DFT results

According to GGA-PBEsol, S<sub>4</sub>SnZr [P-4m2, no. 115] (with the lattice vectors of ZrSnSe<sub>4</sub>) has a mean distance to the nearest neighbour of 2.593 Å and a mean distance from the S site to its 2 nearest neighbours of 2.593 Å.
At the GGA-PBEsol level, Cu<sub>4</sub>LaNi [Cmmm, no. 65] (-3% (001) biaxial strain) shows a longest distance from Cu to its first shell of neighbours of 2.498 Å and a strain normal to the (001) plane of 2.539 %.
At the r2SCAN meta-GGA level, AgFe<sub>3</sub>Mn<sub>4</sub>O<sub>12</sub> [Im-3, no. 204] shows a magnetic moment of 0.05 μB per atom.
According to GGA-PBE, TaW<sub>2</sub> [Fmmm, no. 69] (uniaxially strained by -0.75% along [010]) has a lattice constant a of 3.221 Å, a lattice constant b of 4.547 Å, a lattice constant c of 13.67 Å, a density of 18.20 g/cm³, a mean distance to the nearest neighbour of 2.754 Å and a shortest distance from Ta to its first shell of neighbours of 2.786 Å.
At the mBJ level, ordered Cd<sub>0.2</sub>Zn<sub>0.8</sub>S [P3m1, no. 156] (-2% (0001) biaxial strain) shows an electron effective mass of 0.43 electron masses.
According to GGA-PBE, AgBiIN [Pm, no. 6] (at a pressure of 1.5 GPa) has a density of 7.847 g/cm³, a mean distance to the nearest neighbour of 2.410 Å and a mean distance from the N site to its first shell of neighbours of 2.329 Å.
According to GGA-PBE, a sheet of MoS2 (+0.8% uniaxial strain in its plane, at right angles to a shortest lattice vector) has a mean distance to the nearest neighbour of 2.413 Å, a height between the outermost atoms of 3.121 Å, a shortest distance from Mo to its first shell of neighbours of 2.413 Å, a longest distance from Mo to its first shell of neighbours of 2.420 Å and a transverse strain in the plane of -0.193 %.
According to r2SCAN meta-GGA, ordered Hf<sub>0.25</sub>Zr<sub>0.75</sub>N [R-3m, no. 166] has a computed band gap of 0.00 eV.
At the DFT-LDA level, silicon-II shows a volume of 14.8 Å³ per atom. In the lab, Si (Fd-3m) shows a volume of 20.02 Å³/atom (diffraction).
At the GGA-PBEsol level, BiIn<sub>2</sub>Sb [R3m, no. 160] (-0.8% (0001) biaxial strain) shows a lattice constant a of 4.645 Å, a lattice constant c of 23.05 Å, a density of 6.483 g/cm³, a mean distance to the nearest neighbour of 2.841 Å, a shortest distance from Bi to its first shell of neighbours of 2.873 Å and a longest distance from Bi to its first shell of neighbours of 2.902 Å.
At the GGA-PBEsol level, MgZn6O7 [R3m] (+2% biaxial strain in the (0001) plane) shows a lattice constant a of 3.291 Å, a lattice constant c of 54.26 Å, a density of 5.173 g/cm³, a mean distance to the nearest neighbour of 1.983 Å, a shortest distance from Mg to its first shell of neighbours of 1.985 Å and a longest distance from Mg to its first shell of neighbours of 1.985 Å.
According to GGA-PBEsol, Fe<sub>3</sub>Sn [Fm-3m, no. 225] (FM state) has a density of states within about 0.4 eV of the Fermi level of 0.885 states/eV per atom, a spin polarisation near the Fermi level of -35.56 % and a largest spin moment on one atom of 2.555 μB. Experimentally, Fe3Sn (P63/mmc) has an ordered moment of 2.27 μB (single crystal, for Fe, 2 K, SQUID saturation magnetisation per Fe).
At the GGA-PBEsol level, FeNiPdPt [P2/m, no. 10] (uniaxially strained by +4.5% along [100]) shows a lattice constant a of 4.713 Å, a lattice constant b of 2.650 Å, a lattice constant c of 4.531 Å, a density of 12.93 g/cm³, a mean distance to the nearest neighbour of 2.625 Å and a shortest distance from Ni to its first shell of neighbours of 2.625 Å.
According to GGA-PBEsol, As<sub>2</sub>In<sub>3</sub>P [C222, no. 21] has a volume of 27.1 Å³ per atom.
According to GFN1-xTB (tight binding), Al<sub>3</sub>As<sub>2</sub>Ga<sub>2</sub>P<sub>3</sub> [R3m, no. 160] (-1.5% (0001) biaxial strain) has a volume of 21.6 Å³ per atom.
At the GGA-PBE level, AuI<sub>6</sub>InK<sub>2</sub> [P4/mmm, no. 123] shows a lattice constant a of 5.920 Å, a lattice constant c of 12.02 Å, a density of 4.540 g/cm³, a mean distance to the nearest neighbour of 3.149 Å, a shortest distance from Au to its first shell of neighbours of 2.960 Å and a longest distance from Au to its first shell of neighbours of 3.062 Å.
According to GGA-PBEsol, ordered Hg<sub>0.5</sub>Zn<sub>0.5</sub>Te [P3m1, no. 156] (remark: without LO-TO splitting) has a highest zone-center phonon of 174 cm⁻¹.
According to HSE06@PBE, Mg<sub>2</sub>O<sub>3</sub>Zn [P-3m1, no. 164] (+1.2% (0001) biaxial strain) has a computed smallest direct gap of 5.280 eV.
According to GGA-PBE, TiNbCN [Cm] (+1.5% biaxial strain in the (001) plane, other dimensions held) has a density of states within about 0.4 eV of the Fermi level of 0.359 states/eV per atom.
At the r2SCAN meta-GGA level, rocksalt niobium monocarbide shows a density of states within about 0.2 eV of the Fermi level of 0.363 states/eV per atom and a mean Fermi velocity of 8.233 10⁵ m/s.
According to MS2, ordered NiGe<sub>0.5</sub>Si<sub>0.5</sub> [Pmn2<sub>1</sub>, no. 31] has a density of states within about 0.2 eV of the Fermi level of 0.275 states/eV per atom.
At the LAK level, ZrHfMo4N6 [P-3m1] shows a density of states within about 0.4 eV of the Fermi level of 0.328 states/eV per atom.
According to r2SCAN meta-GGA, NaLiSb2Se4 [Pmm2] (-1% uniaxial strain along [001]) has a computed band gap of 0.33 eV.
According to GGA-PBEsol, Bi<sub>2</sub>O<sub>5</sub>Sr<sub>2</sub> [P2<sub>1</sub>/c, no. 14] has a volume of 16.9 Å³ per atom.